Calculated properties

As6Ga5In (space group No. 156) by PET-OMat-S+D3(BJ) (machine-learned potential) → volume 24 Å³/atom
Mg2Zr3O8 (space group C2/m) by PBE0 → volume 13 Å³/atom
AsMg2Pt3 (space group No. 166) by PBEsol → volume 17 Å³/atom
GeY (space group No. 11) by r2SCAN → volume 23 Å³/atom
PPt5Sn (space group No. 123) by r2SCAN → volume 16 Å³/atom
Cd2OS (space group No. 156), at a pressure of 0.5 GPa by r²SCAN+D3(BJ)+SOC → volume 20 Å³/atom
SrCa3Mg2Se6 (space group C2) by AM05 → volume 25 Å³/atom
InGaZnO4 (space group R3m), +1% biaxial strain in the (0001) plane by vdW-DF-C09 → volume 12 Å³/atom
Hg4S3Te (space group No. 215) by PBEsol → volume 28 Å³/atom
PdPt3S4 (space group C2/m) by SOGGA → volume 16 Å³/atom
Ge2MoSi2V3 (space group No. 25) by SCAN+rVV10 → volume 14 Å³/atom
CGaNb2 (space group No. 166) by r2SCAN → volume 15 Å³/atom
CdCu2S2SiTe2 (space group No. 5) by BEEF-vdW → volume 24 Å³/atom
Al3Ga2GeLa6 (space group No. 5) by r2SCAN → volume 29 Å³/atom
O4Pb2Si (space group No. 139) by vdW-DF3-opt2 → volume 13 Å³/atom [measured: O4Pb2Si (C2): volume = 16.01 Å³/atom (diffraction)]
Au6Nb2Ta (space group No. 166), at a pressure of 8 GPa by PET-MAD-S 1.6 (machine-learned potential) → volume 16 Å³/atom
CInZr2 MAX phase by PBEsol → volume 18 Å³/atom
BaO3Ti (space group No. 20) by rigid-ion Morse (force field) (remark: doubtful) → volume 13 Å³/atom [measured: BaO3Ti (R3m): volume = 12.83 Å³/atom (diffraction)]
AsCa2MgN (space group No. 123) by LDA → volume 18 Å³/atom
AsFrNa2S4 (space group No. 121) by PBEsol → volume 28 Å³/atom
CuMnSb (space group No. 129) by PBEsol → volume 17 Å³/atom
GaMg5Pd (space group No. 123) by revTPSS → volume 20 Å³/atom
CuTi2V (space group No. 131) by OFR2 → volume 14 Å³/atom
Ba2WO5 (space group Pnma) by PBEsol → volume 15 Å³/atom
PbFCl-type OSZr by MN15 → volume 13 Å³/atom [measured: OSZr (P213): volume = 15.40 Å³/atom (diffraction)]
AsSb3Se4Te2 (space group No. 6) by rVV10 → volume 29 Å³/atom
ZnSiO3 (space group R32) by r2SCAN → volume 9 Å³/atom [measured: ZnSiO3 (C2/c): volume = 11.05 Å³/atom (diffraction)]
AgHf (space group No. 129) by PBEsol → volume 19 Å³/atom
MgO4Zn3 (space group No. 160) by PBEsol → volume 12 Å³/atom
LuZnPO (space group R-3m), -0.8% uniaxial strain along [1-100] by MACE-MPA-0 (machine-learned potential) → volume 16 Å³/atom
Re3S2SeTe3 (space group No. 8), at a pressure of 6 GPa by r²SCAN+D3(BJ) → volume 20 Å³/atom
Nb2W5 (space group No. 166) by PBEsol → volume 16 Å³/atom